DFT-r2SCAN run on MgCd2AsClI2 (Pm) finished: calculated minimum direct energy gap = 1.483 eV
DFT (LDA) run on CdZn2S3 (P63mc) finished: calculated minimum direct energy gap = 1.364 eV
PBEsol+SOC run on BaCd2O3 (P-3m1), on the lattice of SrCd2O3 finished: calculated minimum direct energy gap = 1.205 eV
MS2 run on Sc2PbTiO6 (R3) finished: calculated minimum direct energy gap = 2.891 eV
DFT-HSE06 run on Al5PBi2Sb2 (R3m) finished: calculated minimum direct energy gap = 0.416 eV
DFT-HSE06 run on gallium sesquisulfide (Imm2) finished: calculated minimum direct energy gap = 2.768 eV [measured: Ga2S3 (monoclinic, Cc): band gap = 3.05 eV (single crystal, 300 K, thermoreflectance)]
DFT-HSE06 run on half-Heusler HfPdSn (F-43m), at 1 GPa finished: calculated minimum direct energy gap = 1.768 eV
DFT (LDA) run on Sn2Pb2SSe3 (R3m) finished: calculated minimum direct energy gap = 0.247 eV
GW (G0W0 from HSE06) run on AgGaCl3Br (P1) finished: calculated minimum direct energy gap = 6.132 eV
DFT-HSE06 run on Ge2PtS6 (C2/m) finished: calculated minimum direct energy gap = 1.875 eV
DFT-HSE06 run on TiO2(B) (C2/m), +0.75% shear strain between [001] and [010] finished: calculated minimum direct energy gap = 4.582 eV [measured: unstrained TiO2 (anatase, I41/amd): smallest direct gap = 3.5 eV]
N12-SX run on Lu3ScS3O4 (Amm2) finished: calculated minimum direct energy gap = 2.923 eV
optB88-vdW run on Rb2K2Sr3CaBi4 (Fmm2) finished: calculated minimum direct energy gap = 0.744 eV
DFT-HSE06 run on GeSnS2Se2 (Pm), fixed HfSnS2Se2 cell finished: calculated minimum direct energy gap = 1.320 eV
rev-vdW-DF2 run on 15R-zinc(II) sulfide finished: calculated minimum direct energy gap = 2.030 eV [measured: ZnS (sphalerite, F-43m): band gap = 3.6 eV (at Γ)]
RS-DDH run on GeClBr (C2/m) finished: calculated minimum direct energy gap = 3.966 eV